With DFT-HSE06, we obtain for ilmenite-type magnesium metagermanate [R-3, #148] ([0001] axis strained uniaxially by -1%) a calculated minimum direct band gap of 6.044 eV. In the lab, unstrained MgGeO3 (Pbca) shows an optical gap of 5.68 eV (polycrystal, 295 K, diffuse reflectance).
With r2SCAN+rVV10, we obtain for monoclinic mercury(II) cyanamide (HgCN2) [P21/c, #14] (ε = +2.4% along [001], all other strain components zero) a mean NN distance of 1.435 Å, a minimum distance from N to its nearest neighbors of 1.187 Å and a largest N–ligand distance in the first coordination shell of 1.282 Å.
Calculations on tetragonal Al4NP3 [P-4m2, #115] with SG4 yield a calculated minimum direct band gap of 0.985 eV.
With DFT-HSE06, we obtain for L21 TaFe2Al (+0.8% isotropic strain within the (110) plane) a calculated energy band gap of 1.69 eV.
With SCAN, we obtain for tetragonal Hf5Co3 [P4/mmm, #123] a N(E) within ~0.2 eV of EF of 0.750 states/eV per atom, a spin polarisation of the electronic states near the Fermi level of -0.75 % and a maximum atom-resolved spin moment of 1.545 Bohr magnetons.
Calculations on trigonal RbLiGeF6 [P312, #149] (+1.2% [0001]/[1-100] shear strain) with DFT-r2SCAN (remark: without LO-TO splitting) yield a highest-frequency Γ mode without LO–TO splitting of 612 cm⁻¹.
Calculations on Sn2Pb9Si [P3m1] with DFT-HSE06 yield a N(E) within ~0.4 eV of EF of 0.194 states/eV per atom.
With DFT-HSE06, we obtain for orthorhombic CaPd2As2P2 [Immm, #71] (remark: doubtful: the cell and its end members may not have kept one structure) an enthalpy of mixing ΔH_mix from the I4/mmm end members CaPd2P4 and CaPd2As4 of 29.14 meV/atom.